Computed values

crystal	symmetry	system	theory	remark	result	measured
B₂NAs	No. 115	ε_biax = +1% in the (110) plane	GGA-PBEsol	-	energy relative to the unstrained structure 2.503 meV/atom; direction-averaged in-plane stress σip (positive for tension) 4.381 GPa	-
niobium(III) nitride (NbN)	No. 225	-	DFT-LDA	doubtful: the cell's symmetry or starting geometry may have kept it from a lower structure	K0 340 GPa	bulk modulus 292 GPa (single crystal, from measured single-crystal elastic constants)
Pt₂GeSi	No. 11	ε_biax = -0.5% in the (001) plane	r²SCAN	-	average DOS within approximately ±0.2 eV of the Fermi level 0.226 states/eV per atom	-
MnPtNi2	Pmmm	+1% uniaxial strain along [001], other dimensions held	PET-OMat-S (machine-learned potential)	-	energy relative to the unstrained structure 1.163 meV/atom; uniaxial stress (tension positive) 2.885 GPa	-
Cd₂Ge	No. 225	-	r²SCAN	-	enthalpy of formation 0.09 eV atom⁻¹	-
SnSi₃	No. 156	at the lattice parameters of GeSi₃	GFN1-xTB (tight binding)	-	lowest q = 0 optical phonon frequency ν_opt (minus sign if imaginary) 17.43 cm⁻¹	-
HfRuN₂	No. 187	at the lattice parameters of HfZrN₂	rVV10	doubtful	avg. Fermi velocity vF 2.174 10⁵ m/s	-
barium metastannate (BaSnO₃)	No. 74	-1.6% [001] uniaxial strain	HSE06@PBE	-	calculated bandgap 2.65 eV	unstrained BaSnO3 (perovskite, Pm-3m): band gap 3.1 eV
GeSiO₄	No. 4	ε_biax = -1.5% in the (001) plane	PET-OMat-S (machine-learned potential)	-	atomic volume 15.0 Å3/atom	-
InAl3O6	C2/m	-	GGA-PBEsol	-	enthalpy of formation -2.62 eV atom⁻¹	-
CoPt₃GeSi₃	No. 6	+2% biaxial strain parallel to (010), zero out-of-plane strain	GGA-PBEsol	-	average DOS within approximately ±0.2 eV of the Fermi level 0.318 states/eV per atom	-
Si₃C₂Ge	No. 8	-	r²SCAN	-	shortest Si–neighbor distance in the first coordination shell 1.877 angstrom; longest Si bond length in the first coordination shell 1.983 angstrom	-
O3-NaScO₂	-	ε_biax = +3% in the (0001) plane	GGA-PBEsol	-	ε(0) 20.2	-
BaSr₂Ti₃O₉	No. 164	-	WC	-	calculated bandgap 1.81 eV	-
hafnium titanate (HfTiO₄)	No. 119	-	GW (G₀W₀@PBE)	-	calculated bandgap 3.87 eV	HfTiO4 (orthorhombic, Pbcn): optical gap 3.42 eV (film, annealed, indirect allowed transition, XPS Hf:Ti 0.38:0.62, optical absorption)
Zn₂HfSiO₆	No. 146	-	PBE0@PBE	-	calculated min. direct gap 6.329 eV	-
Ti₂RuCu	No. 99	-	DFT-LDA	doubtful: it includes the strain energy of another functional's geometry	enthalpy of formation -0.21 eV atom⁻¹	-
orthorhombic SrSnO3	Pnma	-	PBE+D3(BJ)	doubtful: it includes the strain energy of another functional's geometry	relative energy vs. the Pm3̄m polymorph -57.48 meV/atom	-
Nb₂Se₃Te	No. 164	P3̄m1 chemical order, 5% hetero-pairs	GGA-PBE	doubtful: it includes the strain energy of another functional's geometry	enthalpy of formation -0.70 eV atom⁻¹	-
CSi₃	No. 160	+2.4% biaxial strain parallel to (0001), zero out-of-plane strain	GGA-PBEsol	doubtful	energy relative to the unstrained structure 9.657 meV/atom	-
Ba₃SrO₄	No. 221	under uniaxial strain of +4.5% in the [001] direction, other dimensions fixed	GGA-PBE	doubtful	energy relative to the unstrained structure 13.00 meV/atom	-
hcp Ag	P63/mmc	-0.75% biaxial strain in the (11-20) plane	r²SCAN+D3(BJ)	-	average DOS within approximately ±0.2 eV of the Fermi level 0.275 states/eV per atom; avg. Fermi velocity vF 13.74 10⁵ m/s	-
Ge₂ZnO₃	No. 12	-	PBEsol+D3(BJ)	-	calculated min. direct gap 2.107 eV	-
2H-copper indium oxide	No. 194	+2% [0001] uniaxial strain	PET-OMAD-S (machine-learned potential)	-	atomic volume 13.7 Å3/atom	unstrained CuInO2 (R-3m): volume 13.60 Å³/atom (diffraction)
InAlBi₂	No. 156	-	PET-OMAD-S (machine-learned potential)	-	lowest q = 0 optical phonon frequency ν_opt (minus sign if imaginary) 25.96 cm⁻¹	-
MgNiO₂	No. 166	ε_biax = -1.2% in the (0001) plane	GGA-PBEsol	-	cell length a 2.944 angstrom; c-axis length 14.31 angstrom; volumetric mass density 5.334 g/cm³; average distance from each atom to its closest neighbor 2.075 angstrom; shortest Ni–neighbor distance in the first coordination shell 2.080 angstrom; longest Ni bond length in the first coordination shell 2.080 angstrom	-
1T-titanium disulphide	-	-	r²SCAN+rVV10	-	atomic volume 19.2 Å3/atom	volume 19.14 Å³/atom (diffraction)
CsGaOSe	No. 25	-	TPSS	-	average DOS within approximately ±0.2 eV of the Fermi level 0.170 states/eV per atom; avg. Fermi velocity vF 3.325 10⁵ m/s	-
FeCoC₂O₆	No. 148	ε_biax = -2.4% in the (0001) plane	DFT-LDA	-	atomic volume 8.6 Å3/atom	-
In₃V₂As₃	No. 155	-	DFT-LDA	-	average DOS within approximately ±0.2 eV of the Fermi level 0.527 states/eV per atom; spin polarization P close to the Fermi level 28.86 %; maximum spin magnetic moment on a single atom 2.316 μB	-
W₂MoO₉	No. 65	shear strain of +2.25% between the [010] and [100] directions	PET-OMAD-S (machine-learned potential)	-	energy relative to the unstrained structure 3.268 meV/atom; shear stress 3.081 GPa	-
CoFe	No. 65	-	DFT-LDA	-	atomic volume 10.5 Å3/atom	CoFe (Pm-3m): volume 11.66 Å³/atom (diffraction)